According to non-SCC DFTB (tight binding), SiO2 (P6422) (+1.5% biaxial strain in the (0001) plane) (remark: without LO-TO splitting) has a highest Γ-point phonon frequency of 1197 cm-1. In experiments on unstrained SiO2 (rutile (stishovite), P42/mnm), the highest zone-centre phonon is 967 cm⁻¹ (Raman scattering). At the PBE level, Cu$_{3}$Co (#47) ((001) biaxial strain, ε$_{∥}$ = +3%, ε$_{⊥}$ = 0) shows a total magnetic moment per atom of 0.41 μB per atom. At the PET-OMat-S (machine-learned potential) level, Co4TiAl3 (Im-3m) shows a bulk modulus B$_{0}$ of 172 GPa. According to PBEsol, cubic GaN has a theoretical band gap of 1.73 eV. When GaN (F-43m) is measured, the band gap is 3.28 eV (zincblende, 0 K).